DFT results

formula & space group & case & experiment & theory & remark & electron affinity χ [eV] \\
\hline
cubic Pb$_2$MgWO$_6$ & - & (210) surface, half a plane of Pb$_2$O$_2$ termination above MgWO$_4$, from the bulk band edges & - & r2SCAN & - & 3.31 \\
BeTe & F-43m & (110) surface, ending in BeTe over BeTe, from the bulk band edges & - & HSE06 & - & 2.98 \\
chalcopyrite AgInTe$_2$ & - & (001) surface, half a plane of Te termination above AgIn, from the bulk band edges & - & r²SCAN+rVV10 & - & 4.09 \\
CdSO4 & Cmcm, No. 63 & (010) surface plane, terminated by 2 O over S, from the bulk band edges & - & HSE06 & - & 4.45 \\
K$_3$ZnH$_5$ & I4/mcm, No. 140 & (110) surface, K$_2$H$_2$ termination above K, from the bulk band edges & - & r2SCAN & - & 0.23 \\
orthorhombic GeS & Pnma, No. 62 & (101) surface, half a plane of Ge termination above Ge and S, from the bulk band edges & GeS (Pnma): electron affinity = 4.11 eV (photoemission ionisation energy minus band gap) & r²SCAN+rVV10 & - & 3.84 \\
Ag2HgSnTe3S & Cm & (11-1)-oriented surface, terminated by Ag over Te, from the bulk band edges & - & r²SCAN+rVV10 & - & 5.05 \\
GaAl$_2$N$_3$ & Cm, No. 8 & (101) surface, Ga$_2$AlN$_3$ termination above Al$_3$N$_3$, from the bulk band edges & - & HSE06 & - & 1.89 \\
ThGeO4 & I41/a & (001) surface, ending in 2 O over ThGe, from the bulk band edges & - & HSE06 & - & 2.06 \\
ordered Mg$_{0.2}$Hg$_{0.8}$S & I$\bar{4}$m2, No. 119 & (001) surface, half a plane of Hg termination above S and Mg, from the bulk band edges & - & HSE06 & - & 5.13 \\
KOH·4H$_2$O & P2$_1$/c, No. 14 & (11$\bar{1}$) surface, half a plane of O$_2$H$_2$ termination above 2 H, from the bulk band edges & - & HSE06 & - & 0.50 \\
Bi$_2$S$_3$ & C2/m, No. 12 & (20$\bar{1}$) surface, S termination above S and 2 Bi, from the bulk band edges & - & HSE06 & - & 5.07 \\
BaB$_4$O$_7$ & Pnma, No. 62 & (001) surface, 4 O termination above BaB$_4$O$_3$, from the bulk band edges & - & HSE06 & - & -0.58 \\
SmSF & P4/nmm & (101) surface, ending in S over F, from the bulk band edges & - & r2SCAN & 4f levels left out & 4.67 \\
CsNb(PO$_4$)$_2$ & C2/m, No. 12 & (101) surface, O termination above O and 2 O, from the bulk band edges & - & r2SCAN & - & 4.75 \\
Ba(OH)$_2$·H$_2$O & Pmc2$_1$, No. 26 & (120) surface, H termination above half a plane of O$_2$H$_2$, half a plane of O$_2$H$_2$, O, Ba, H and H, from the bulk band edges & - & HSE06 & - & 0.31 \\
Ba2NbWN5 & Cmc21 & (010) surface, ending in half a plane of N over N and W, from the bulk band edges & - & r2SCAN & - & 3.25 \\
BaZnMnF$_6$ & P312, No. 149 & (10$\bar{1}$1) surface, F termination above F and Mn, from the bulk band edges & - & HSE06 & - & 1.85 \\
Sr$_2$Ag(AsO$_4$)$_2$ & C2/m, No. 12 & (310) surface, 2 O termination above O, from the bulk band edges & - & HSE06 & - & 5.06 \\
KAsO3 & P212121 & (001) surface, ending in O over K, from the bulk band edges & - & HSE06 & - & 2.49 \\
Ca$_3$MnN$_3$ & Cmcm, No. 63 & (010) surface, Ca termination above 2 Ca, from the bulk band edges & - & r2SCAN & The ionisation energy lies outside the usual range, so it may be wrong & 1.22 \\
Ag3InAl2Se6 & I-4 & (105) surface, ending in InSe over Se, from the bulk band edges & - & r²SCAN+rVV10 & - & 4.67 \\
huntite-type HoAl$_3$(BO$_3$)$_4$ & - & (11$\bar{2}$3) surface, O (out of Al$_2$BO) termination above half a plane of B, Ho, half a plane of O, O, O (out of 3 O), AlBO (out of Al$_2$BO), 2 O, half a plane of O and Al, from the bulk band edges & - & HSE06 & 4f levels left out & 0.90 \\
Rb$_2$PdSe$_2$ & Immm, No. 71 & (010) surface, Se termination above Rb$_2$Pd, from the bulk band edges & - & r²SCAN+rVV10 & - & 3.85 \\